First-principles data

compound	symmetry	case	expt.	method	remark	result
ZrV3O8	No. 12	-3% [010] uniaxial strain	-	DFT (PBE)	-	density of states within about 0.4 eV of the Fermi energy 0.494 states/eV per atom; degree of spin polarisation around EF 87.35 %; maximum site-projected spin moment 0.883 μ_B; elastic strain energy 7.448 meV per atom; uniaxial stress (tension positive) -8.339 GPa
MoCrTe6	No. 225	-	-	DFT-LDA	doubtful: it includes the strain energy of another functional's geometry	formation energy per atom 0.6 eV atom⁻¹
NiSi	No. 225	-	-	DFT (PBE)	-	density of states within about 0.2 eV of the Fermi energy 0.589 states/eV per atom; Fermi-surface average of vF 7.990 10⁵ m/s; total energy with respect to the P213 structure 421.4 meV per atom
MoN	P63/mmc	at 12 GPa	MoN (P63mc) at ambient pressure: volume 10.01 Å³/atom (diffraction)	PET-OMAD-S (machine-learned potential)	-	atomic volume 9 Å³/atom
hexagonal NbB2	-	(0001) plane strained biaxially by -2.4%	-	optB88-vdW	-	density of states within about 0.2 eV of the Fermi energy 0.362 states/eV per atom; Fermi-surface average of vF 8.108 10⁵ m/s; elastic strain energy 14.75 meV per atom; mean biaxial stress (tension positive) -10.09 GPa
MoSiC2	R3m	-	-	PET-MAD-S 1.6 (machine-learned potential)	-	minimum optical phonon frequency ω_min at the Γ point (imaginary modes negative) 175.4 cm-1
CaMgZn4As4	No. 10	sheared by +0.75% between the [100] and [010] axes	-	PET-MAD-S 1.6+D3(BJ) (machine-learned potential)	-	elastic strain energy 0.092 meV per atom; stress in shear 0.177 GPa
ZrSiC2	No. 186	(0001) plane strained biaxially by -0.75%	-	DFT (PBE)	-	CBM effective mass 0.49 m0
CrFeAs2	No. 164	(0001) plane strained biaxially by +0.5%	-	MACE-MPA-0 (machine-learned potential)	doubtful: it relaxed to a cell whose proportions differ from the given one's by over 8%	atomic volume 15 Å³/atom
Hf2Si2CGe3	Amm2	-	-	PET-OMat-S (machine-learned potential)	-	minimum optical phonon frequency ω_min at the Γ point (imaginary modes negative) -71.27 cm-1
orthorhombic LaTiO3	-	-	a = 5.644, b = 5.588, c = 7.901 Å (orthorhombic perovskite, GdFeO3-type, 8 K, Pbnm setting, high-resolution neutron powder diffraction, on the paper's own axes)	DFT (PBEsol)	-	unit-cell parameter a 5.581 Å; lattice parameter b 7.834 Å; lattice constant c 5.509 Å; ρ_calc 6.475 g/cm3; average nearest-neighbor distance 2.087 Å; shortest center-to-vertex distance in the O coordination polyhedron 1.990 Å
PrScAgZn	P4mm	-	-	DFT (PBEsol)	-	magnetic moment per atom 0.6 μ_B/atom
LuYTa2O8	No. 5	-	-	HSE03	-	calculated band-gap energy 5.4 eV
RuCoNiSi6	No. 107	-	-	PET-OMat-S (machine-learned potential)	-	atomic volume 14 Å³/atom
TiSn3Se8	No. 10	(100) plane strained biaxially by +1.5%	-	r2SCAN+D3(BJ)	-	density of states within about 0.4 eV of the Fermi energy 0.231 states/eV per atom; elastic strain energy 4.272 meV per atom; mean biaxial stress (tension positive) 1.692 GPa
GeSiN2O	No. 9	-	-	optB88-vdW	doubtful: it includes the strain energy of another functional's geometry	formation energy per atom -1.2 eV atom⁻¹
CdTiO2S	P4/mmm	-	-	DFT (PBE)	-	ρ_calc 4.967 g/cm3; average nearest-neighbor distance 2.197 Å; unit-cell parameter a 3.799 Å; lattice constant c 5.196 Å; average Cd-site bond length (4 nearest neighbors) 2.686 Å
In3NPAs	No. 156	-	-	DFT (PBEsol)	-	ρ_calc 5.651 g/cm3; average nearest-neighbor distance 2.368 Å; unit-cell parameter a 3.981 Å; lattice constant c 9.942 Å; first-shell ⟨d⟩ at the In site 2.429 Å
SiSn	Fmmm	-3.6% biaxial strain in the (010) plane, other dimensions held	-	DFT (PBEsol)	without LO-TO splitting	maximum zone-center phonon frequency (no LO-TO splitting) 485 cm-1
AuCrTe2	No. 164	-	-	PET-OMat-S (machine-learned potential)	-	atomic volume 24 Å³/atom
Al6P5As	No. 156	-	-	DFT (PBE)	doubtful: it includes the strain energy of another functional's geometry	formation energy per atom -0.6 eV atom⁻¹
PbTl2GeTe2	-	nanosheet	-	revPBE	doubtful	density of states within about 0.2 eV of the Fermi energy 0.048 states/eV per atom
Cu5NiO8	No. 166	-	-	DFT (PBE)	-	atomic volume 10 Å³/atom
YAlN2	No. 187	-	-	MACE-MPA-0 (machine-learned potential)	-	minimum optical phonon frequency ω_min at the Γ point (imaginary modes negative) -382.8 cm-1
MoPtS4	No. 164	+1% [0001] uniaxial strain	-	GFN1-xTB (tight binding)	-	density of states within about 0.4 eV of the Fermi energy 0.385 states/eV per atom
Ca2Au2Pb	No. 127	+1% [110] uniaxial strain	unstrained Ca2Au2Pb (P4/mbm): volume 24.72 Å³/atom (293 K, diffraction)	DFT (PBEsol)	-	atomic volume 24 Å³/atom
RuPd2NiGe4	Pm	-	-	MACE-MPA-0 (machine-learned potential)	without LO-TO splitting	maximum zone-center phonon frequency (no LO-TO splitting) 228 cm-1
TaMoTe4	No. 187	-	-	r2SCAN+rVV10	-	atomic volume 27 Å³/atom
ZrCr3N4	No. 65	-	-	DFT (PBE)	doubtful	density of states within about 0.2 eV of the Fermi energy 0.383 states/eV per atom; degree of spin polarisation around EF 29.14 %
Sr3Ti2SnO9	No. 164	-	-	HSEsol	-	calculated band-gap energy 4.0 eV
CsLiTa2O6	No. 123	fixed RbLiTa2O6 cell	-	DFT (PBEsol)	-	average nearest-neighbor distance 2.150 Å; average Cs-site bond length (12 nearest neighbors) 2.849 Å
InBPSb	R3m	at 1.5 GPa	-	DFT (PBEsol)	without LO-TO splitting	maximum zone-center phonon frequency (no LO-TO splitting) 692 cm-1